r2SCAN predicts that Co4CuAl5 (space group P4/mmm, tetragonal) has a V/N of 11.6 Å^3/atom.
MACE-MPA-0 (machine-learned potential) gives TiMoRuCo3 (space group R3m, rhombohedral) a formation energy per atom of -0.09 eV/atom.
LDA gives FePt2Ga (space group I4/mmm) (+2% uniaxial strain along [001]) a mean density of states in a window of roughly ±0.2 eV centred on E_F of 0.980 states/eV per atom, an average band velocity magnitude at E_F of 2.643 10⁵ m/s, a spin polarisation of the electronic states near the Fermi level of -70.63 % and a largest local magnetic moment (spin contribution) of 2.784 μ_B.
PBEsol predicts that In2AlP3 (space group Imm2, orthorhombic) (remark: without LO-TO splitting) has an ω_max(Γ) of 418 cm-1.
HSE12s+SOC gives Ba2ZnAl (space group Imm2, orthorhombic) (remark: doubtful) a mean density of states in a window of roughly ±0.2 eV centred on E_F of 0.703 states/eV per atom.
r2SCAN gives B2 CoAl (space group Pm-3m, cubic) a Debye temperature (elastic) of 673.3 K. Experimentally, it has a Debye temperature of 630 K (calorimetric, adiabatic low-temperature calorimetry).
rev-vdW-DF2 gives In2ZrSe3 (space group P21/m, monoclinic) (biaxially strained by +1.2% in the (010) plane) a V/N of 27.7 Å^3/atom.
PBEsol gives Al5BNP3As2 (space group Pm, monoclinic) (biaxially strained by +1% in the (100) plane) a V/N of 17.8 Å^3/atom.
SOGGA11 predicts that Pd3Al2Sn3 (space group R-3m, rhombohedral) has a formation energy per atom of -0.34 eV/atom.
PBEsol gives VIr2Zn (space group P4/mmm, tetragonal) an elastic stiffness coefficient c13 of 217.1 GPa, an elastic stiffness coefficient c33 of 293.1 GPa, an elastic stiffness coefficient c44 of 137.3 GPa, a VRH Poisson's ratio of 0.321, a polycrystalline longitudinal elastic wave velocity v_l of 5.039 km/s and a transverse wave speed c_T in a polycrystalline solid of 2.588 km/s.
LDA+U+SOC predicts that UO2Br (space group Cmcm, orthorhombic) (under uniaxial strain of +0.8% in the [100] direction) has a magnetic moment of 0.05 μB/atom.
r2SCAN+D3(BJ) gives C6H4Te4 (space group P21/c, monoclinic) a CBM effective mass of 0.88 m0.
r2SCAN gives ordered Sr0.8Ca0.2S (space group I4/mmm, tetragonal) (remark: doubtful) a CBM effective mass of 0.42 m0.
PBEsol gives Cs2Rb2KCuSb2 (space group R-3m, rhombohedral) a calculated lowest direct band-gap energy E_dir of 0.964 eV.
PBEsol gives PdCo4 (space group I4/m, tetragonal) a formation energy per atom of 0.07 eV/atom.
optB86b-vdW gives MoTaSeTe3 (space group P3m1) a magnetic moment of 0.03 μB/atom.